1. WC-type OsB: TPSS V/N 10.4 Å³ per atom
2. orthorhombic Ca2 Fe1 O3 [Immm, #71]: r2SCAN (remark: not the ground state) V/N 12.4 Å³ per atom
3. rhombohedral Bi2 Ge1 Te4 [R-3m, #166]: LDA V/N 31.0 Å³ per atom; vs observed: volume = 29.61 Å³/atom (diffraction)
4. orthorhombic ordered Cd₀.₅Zn₀.₅S [Pmn2₁, #31]: vdW-DF3-opt1 V/N 22.0 Å³ per atom
5. Ir5Si [Cmmm]: r2SCAN V/N 13.9 Å³ per atom
6. monoclinic Cl4 F2 Ge1 Rb2 [C2/m, #12]: r2SCAN0 V/N 25.3 Å³ per atom
7. triclinic Al1 In1 Na2 S1 Se3 [P1, #1]: r2SCAN+SOC V/N 27.2 Å³ per atom
8. GdOs2Si2 [I4/mmm]: MACE-MPA-0 (machine-learned potential) V/N 17.2 Å³ per atom
9. tetragonal In2 La1 Mg6 [P4/mmm, #123]: HSE06 V/N 25.1 Å³ per atom
10. PbWF6 [R-3]: SevenNet-0 (machine-learned potential) V/N 18.8 Å³ per atom
11. tetragonal Ag2 Cu2 Te4 Ti1 [I-42m, #121]: PET-MAD-S 1.6 (machine-learned potential) V/N 26.7 Å³ per atom
12. zincblende CdS [F-43m, #216], uniaxial [110] strain of -1%: r2SCAN V/N 25.4 Å³ per atom; vs observed: unstrained CdS (F-43m): volume = 24.81 Å³/atom (diffraction)